Computed values

ZnTi4 [I4/mmm], +1.2% biaxial strain in the (100) plane by DFT-r2SCAN => min. optical phonon freq. at Γ (imag. as negative) 118.8 cm⁻¹
Ba2LaRuO6 [R-3], +0.75% biaxial strain in the (0001) plane by DFT-r2SCAN (remark: not the ground state) => largest local magnetic moment (spin contribution) 1.823 μ_B, ΔE vs. the undeformed cell 1.053 meV per atom, avg. in-plane stress (+ = tension) 1.435 GPa; vs experiment: unstrained Ba2LaRuO6 (P-1): ordered moment 1.96 μB (powder, for Ru, neutron diffraction)
Al3BP3Sb [Amm2] by PET-MAD-S 1.6 (machine-learned potential) => bulk modulus 83 GPa
Ag2Sb2O7 [C2/m] by DFT-r2SCAN => average volume per atom 14.7 Å^3/atom